DFT results

Measurements on undoped MgMoO4 (C2/m) find a band gap of 4.97 eV (single crystal, optical absorption edge). Within DFT-HSE06, a neutral Mg vacancy in MgMoO4 (space group Cmcm) (36-atom cell) is found to have a calculated maximum gap around the Fermi energy of 3.021 eV, a calculated energy of the lowest unoccupied state relative to the highest occupied state of 2.056 eV, a cell spin magnetic moment of 2 μ_B and a maximum spin magnetic moment on a single atom of 0.567 μ_B.
Within DFT-PBEsol, monoclinic Ge₂Si₅ (space group Cm, no. 8) (remark: doubtful: it relaxed to a cell whose proportions differ from the given one's by over 8%) is found to have a calculated maximum gap around the Fermi energy of 0.401 eV and a calculated energy of the lowest unoccupied state relative to the highest occupied state of 0.401 eV.
In experiments on undoped Ca2SnO4 (Pbam), the band gap is 5.05 eV. Within DFT-HSE06, Mn substituting for Sn in Ca2SnO4 (space group Pbam) (1 in 8) is found to have a calculated maximum gap around the Fermi energy of 3.774 eV, a calculated energy of the lowest unoccupied state relative to the highest occupied state of 3.774 eV, a cell spin magnetic moment of 3 μ_B and a maximum spin magnetic moment on a single atom of 2.865 μ_B.
Ac2SH4 (space group R-3m) was studied in DFT-HSE06, where its calculated maximum gap around the Fermi energy equals 3.441 eV and its calculated energy of the lowest unoccupied state relative to the highest occupied state equals 3.441 eV.
A substitutional Pb impurity at the Ba site in orthorhombic BaSO₄ (space group Pnma, no. 62) (1 in 8) was studied in DD-r2SCANH, where its calculated maximum gap around the Fermi energy equals 8.949 eV and its calculated energy of the lowest unoccupied state relative to the highest occupied state equals 8.949 eV.
Measurements on AgAlO2 (Pna21) find a band gap of 2.95 eV (orthorhombic β). orthorhombic AgAlO₂ was studied in DD-r2SCANH, where its calculated maximum gap around the Fermi energy equals 3.537 eV and its calculated energy of the lowest unoccupied state relative to the highest occupied state equals 3.537 eV.
In the lab, ZnO0.5S0.5 (alloy) shows a band gap of 2.6 eV (film). A substitutional Se impurity at the O site in tetragonal Zn₂OS (space group I-42d, no. 122) (1 in 10) was studied in DFT-HSE06, where its calculated maximum gap around the Fermi energy equals 2.346 eV and its calculated energy of the lowest unoccupied state relative to the highest occupied state equals 2.346 eV.
A substitutional Sn impurity at the Ga site in tetragonal In₂GaAlN₄ (indium gallium aluminum nitride) (space group P-42m, no. 111) (1 in 4) was studied in optB86b-vdW, where its calculated maximum gap around the Fermi energy equals 0.605 eV and its calculated energy of the lowest unoccupied state relative to the highest occupied state equals 0.000 eV.